zircon (ZrSiO4)
functional: PBEsol
lattice constant a: 6.616 Å
c-axis length: 5.977 Å
measured: a = 6.604, c = 5.979 Å (zircon, powder, synthetic, undoped, X-ray diffraction)

Pb3BiV3O12 in Cc
functional: SCAN
formation energy from the elements: -2.06 eV atom⁻¹

NaCl-type NaBr, r2SCAN+rVV10 optimized structure
functional: QSGW
calculated min. direct gap: 8.28 eV
measured: band gap = 7.5 eV (NaCl structure, approximate value)

A15 Ti3Ir
functional: MS2
Ti spin moment: 0.28 μB

In2BP3O12 in No. 176, r2SCAN-optimized structure
functional: HISS
calculated electronic band gap: 7.19 eV

hexagonal CuS
functional: MACE-MPA-0 (a learned potential that was trained on PBE), at its own relaxed structure and not DFT's
formation energy from the elements: -0.19 eV atom⁻¹
measured: formation enthalpy = -53.1 kJ/mol, or -0.275 eV/atom (covellite, 298.15 K)

stannite Cu2ZnGeSe4 in I-42m
functional: r2SCAN+D3
lattice constant a: 5.545 Å
c-axis length: 11.129 Å
measured: a = 5.61, c = 11.047 Å (stannite, 300 K)

YbB6 in No. 221
functional: SCAN
longitudinal sound velocity: 7.00 km s⁻¹
transverse speed of sound: 3.93 km s⁻¹
Debye temperature (ΘD): 553 K
measured: Debye temperature = 274 K

Ag2CrO4 in No. 62, r2SCAN-optimized structure
functional: HISS
calculated min. direct gap: 2.99 eV

EuPO4 in No. 14
functional: PBE
net magnetic moment μ: 1.00 μB/atom

B2 HfCo in No. 221
functional: HSE06+D3
lattice constant a: 3.159 Å
measured: a = 3.164 Å (CsCl type)

FeSi-type CoSi
functional: MS2
elastic stiffness coefficient c33: 412 GPa
elastic stiffness coefficient c44: 125 GPa
elastic stiffness coefficient c66: 125 GPa
measured: C44 = 118.5 GPa (single crystal, 6.5 K, sound velocities)

defect stannite HgIn2Te4
functional: r2SCAN, corrected for spin-orbit coupling
formation energy from the elements: -0.41 eV atom⁻¹

K2AgIn3Se6 in No. 15, r2SCAN+rVV10 optimized structure
functional: HISS
calculated electronic band gap: 2.49 eV

permingeatite (Cu3SbSe4)
functional: revPBE+D3
lattice constant a: 5.610 Å
c-axis length: 11.144 Å
measured: a = 5.654, c = 11.256 Å (tetragonal)

GaN
functional: HSE06+D3
high-frequency dielectric constant: 5.05
measured: electronic permittivity = 5.35 (wurtzite, high-frequency)

PrLuSe3 in No. 63
functional: B3LYP
remark: 4f levels left out
calculated electronic band gap: 1.74 eV
measured: band gap = 1.56 eV (powder, diffuse reflectance)

spinel CdIn2S4
functional: r²SCAN
calculated electronic band gap: 1.74 eV
measured: band gap = 2.3 eV (spinel)

CrCl2 in Pnnm
functional: HSEsol
remark: in its own antiferromagnetic order
net magnetic moment μ: 0.00 μB/atom

C15 YFe2 in Fd-3m
functional: r2SCAN+D4
cell volume per atom: 16.5 Å^3/atom

Mn3B4 in Immm
functional: rVV10
net magnetic moment μ: 0.29 μB/atom

SnP2S6 in No. 146
functional: PBEsol
lattice constant a: 6.004 Å
c-axis length: 19.839 Å
measured: a = 5.999, c = 19.424 Å (layered rhombohedral R3, hexagonal setting)

Li2In2GeSe6 in Cc, on the r2SCAN+rVV10 structure
functional: G₀W₀@r2SCAN, plus r2SCAN's shift by spin-orbit coupling
calculated electronic band gap: 2.66 eV
measured: band gap = 2.3 eV (powder)

cadmium thiogallate (CdGa2S4)
functional: revTPSS
lattice constant a: 5.610 Å
c-axis length: 10.190 Å
measured: a = 5.577, c = 10.08 Å (thiogallate)

BaHo2ZnO5 in No. 62
functional: revPBE
cell volume per atom: 14.3 Å^3/atom
measured: volume = 13.85 Å³/atom (diffraction)

Sr4V2O4(Se2O5)(SeO3)4 in No. 43
functional: revPBE
remark: it relaxed far from the starting structure
lattice constant a: 12.401 Å
unit cell dimension b: 26.862 Å
c-axis length: 13.675 Å
measured: a = 12.158, b = 25.161 Å (single crystal, 296 K, single-crystal X-ray diffraction, on the paper's own axes)

TlBiS2 in No. 166
functional: r²SCAN
cell volume per atom: 27.3 Å^3/atom
measured: volume = 26.59 Å³/atom (295 K, diffraction)

double perovskite Sr2YTaO6
functional: PBE
high-frequency dielectric constant: 4.35

PtHg2 in P4/mmm
functional: vdW-DF2
longitudinal sound velocity: 2.31 km s⁻¹
transverse speed of sound: 0.916 km s⁻¹
Debye temperature (ΘD): 98.0 K
measured: Debye temperature = 167 K (tetragonal, 199Hg Mössbauer recoil-free fraction)

gamma′-Fe4N
functional: BEEF-vdW
Fe spin moment: 3.01 μB
measured: ordered moment = 2.98 μB (for Fe, at the cube corner, the larger of two, by neutron diffraction)

Ba4Ge3S9Cl2 in No. 173
functional: vdW-DF2
calculated electronic band gap: 2.00 eV
measured: band gap = 2.91 eV (hexagonal)

BaCuB2O5 in No. 5, geometry optimized at the r²SCAN-D4 level
functional: HSE06
remark: on the structure from r²SCAN+D4
high-frequency dielectric constant: 2.95